Computed values

Formula & Symmetry & Case & lab value & Functional & Remark & Result \\
\hline
AgAlGeS$_4$ & I$\bar{4}$ & - & - & DFT-LDA & - & absorption edge at α = 10 μm⁻¹ 2.391 eV; R(589 nm) 27.02 %; refractive index n (λ = 589 nm) 3.165; 589 nm extinction coefficient 0.036; refractive index n (λ = 193 nm) 2.347; 193 nm extinction coefficient 1.818 \\
tricobalt carbide & R$\bar{3}$c & - & - & MVS & - & density of states within about 0.2 eV of the Fermi energy 1.018 states/eV per atom; near-E$_F$ spin polarization -78.39 %; largest local magnetic moment (spin contribution) 1.406 Bohr magnetons \\
Ta6Mo & I4/mmm & -1.5% biaxial strain in the (110) plane & - & r²SCAN & - & computed energy gap 0.0 eV \\
cobalt cyanamide & P6$_3$/mmc & - & - & r²SCAN-L & - & density of states within about 0.2 eV of the Fermi energy 0.367 states/eV per atom \\
TaP & I41md & -3% biaxial strain in the (100) plane & unstrained TaP (I41md): band gap = 0 eV (metallic, no gap) & HSE & - & computed energy gap 0.0 eV \\
cesium tribromocuprate(II) & I4/mmm & - & CsCuBr3 (orthorhombic, face-sharing octahedral dimers, C2221): band gap = 1.8 eV (powder, 300 K, diffuse reflectance UV-Vis) & HSE12 & - & computed energy gap 0.6 eV \\
FeAuSb$_4$ & P2/m & biaxial ε$_∥$ = +3%, (001) plane & - & SCAN & - & density of states within about 0.2 eV of the Fermi energy 0.547 states/eV per atom \\
LiTiRhSn & F$\bar{4}$3m & - & - & DD-r²SCANH & - & computed smallest direct gap 1.909 eV \\
Sr$_2$MgH$_6$ & P$\bar{3}$m1 & - & - & SevenNet-0 (machine-learned potential) & - & V/N 12 Å³ per atom \\
Sn$_4$BiAs$_2$ & P1 & - & - & r²SCAN & doubtful: it includes the strain energy of another functional's geometry & heat of formation 0.0 eV atom⁻¹ \\
C$_5$H$_3$Cl$_2$HgI$_2$N & C2/c & - & - & HSE06+D3(BJ) & - & computed energy gap 3.3 eV \\
CoPd2IrGe8 & C2 & at 6 GPa & - & r²SCAN & - & V/N 16 Å³ per atom \\
CsMg$_4$SbAs$_2$ & P4/mmm & biaxial ε$_∥$ = +2%, (100) plane & - & GGA-PBEsol & - & conduction-band effective mass 0.18 m_e \\
H$_4$Pb$_2$CuO$_4$Br$_2$ & P4mm & in the H$_4$Pb$_2$CuO$_4$Cl$_2$ lattice & - & SCAN & - & largest local magnetic moment (spin contribution) 0.689 Bohr magnetons \\
AlSiSb & P3m1 & +3% biaxial strain in the (11-20) plane & - & r²SCAN & - & V/N 28 Å³ per atom \\
ordered Sc$_{0.75}$Al$_{0.25}$N & P2$_1$/m & - & - & r²SCAN & - & V/N 11 Å³ per atom \\
BaB$_2$O$_3$F$_2$ & P31m & in the PbB$_2$O$_3$F$_2$ lattice & - & r²SCAN+rVV10 & - & mean NN distance 1.618 Å; mean distance d$_{avg}$ of the 3 nearest atoms from the Ba site 2.673 Å \\
ordered Cs$_{0.25}$Rb$_{0.25}$K$_{0.5}$SrBi & I4mm & biaxial ε$_∥$ = +1.6%, (001) plane & - & WC & - & absorption edge at α = 10 μm⁻¹ 1.685 eV; R(589 nm) 36.33 %; refractive index n (λ = 589 nm) 3.704; 589 nm extinction coefficient 1.068; refractive index n (λ = 193 nm) 0.768; 193 nm extinction coefficient 0.913 \\
Al$_3$Se$_2$S & P3m1 & in the Ga$_3$Se$_2$S lattice & - & r²SCAN+D3(BJ) & - & computed energy gap 1.4 eV \\
CSe2 & Cmce & - & - & r²SCAN+rVV10 & - & lattice parameter along the a axis 6.566 Å; lattice constant b 5.814 Å; lattice parameter c 8.885 Å; density 3.328 g/cc; mean NN distance 1.694 Å; shortest C–neighbor distance in the first coordination shell 1.694 Å \\
Y4AlIn3O12 & P-1 & - & - & r²SCAN & - & density 6.196 g/cc; mean NN distance 2.084 Å; lattice parameter along the a axis 5.385 Å; lattice constant b 5.718 Å; lattice parameter c 8.000 Å; mean distance d$_{avg}$ of the 6 nearest atoms from the Al site 1.959 Å \\
digallium pentatelluride & C2/m & - & Ga2Te5 (I4/m): smallest direct gap = 1.36 eV (film, optical absorption corrected for scattering) & HSE & - & computed energy gap 0.0 eV \\
OsNiF6 & R-3 & - & - & MS-PBEl & - & heat of formation -1.5 eV atom⁻¹ \\
Y$_2$In$_4$O$_9$ & Cm & biaxial ε$_∥$ = -1%, (001) plane & - & PET-MAD-S 1.6 (machine-learned potential) & - & E$_{strained}$ − E$_{unstrained}$ 2.368 meV atom⁻¹; mean in-plane stress σ$_∥$ (positive = tensile) -3.017 GPa \\